Computed values

We ran DFT-PBE on orthorhombic HfSi4V (#38) (under 10 GPa pressure) and found that its V/N is 14 A^3/atom. We ran SCAN on monoclinic Co2NiSi2V (#11) and found that its V/N is 11 A^3/atom. We ran DFT-PBEsol on rhombohedral In6O12W (#148) (+0.75% biaxial strain parallel to (0001)) and found that its V/N is 12 A^3/atom. In experiments on unstrained In6O12W (R-3), the volume is 12.19 Å³/atom (diffraction). When trigonal Ga2In6S3Se5 (#156) is calculated with CHGNet 0.3.0+D3(BJ) (machine-learned potential), the V/N is 26 A^3/atom. When In3Ga3Al2As8 (P3m1) (+1.2% biaxial strain in the (0001) plane) is calculated with GFN1-xTB (tight binding), the V/N is 25 A^3/atom. We ran MACE-MPA-0 (machine-learned potential) on orthorhombic Ba3LaPb2 (#71) and found that its V/N is 44 A^3/atom. When trigonal Cd3In2 (#164) is calculated with PET-OMAD-S (machine-learned potential), the V/N is 25 A^3/atom. When hexagonal MgO3Zn2 (#186) (under 6 GPa pressure) is calculated with rSCAN, the V/N is 11 A^3/atom. When rock-salt ZrN (Fm-3m) (-1.6% uniaxial strain along [110]) is calculated with SevenNet-l3i5 (machine-learned potential), the V/N is 12 A^3/atom. When unstrained ZrN (Fm-3m) is measured, the volume is 11.99 Å³/atom (diffraction). When monoclinic Se (#12) is calculated with PBE+D3(BJ), the V/N is 22 A^3/atom. When Se (P21/c) is measured, the volume is 30.28 Å³/atom (diffraction). We ran PET-OMat-S (machine-learned potential) on Cr3Si-type Nb3Pt (+2% biaxial strain parallel to (001)) and found that its V/N is 18 A^3/atom. In the lab, unstrained Nb3Pt (Pm-3n) shows a volume of 16.96 Å³/atom (diffraction). We ran PET-MAD-S 1.6 (machine-learned potential) on hexagonal NW (#187) (+2% biaxial strain parallel to (0001)) and found that its V/N is 10 A^3/atom. Experimentally, unstrained NW (P-6m2) has a volume of 10.23 Å³/atom (diffraction).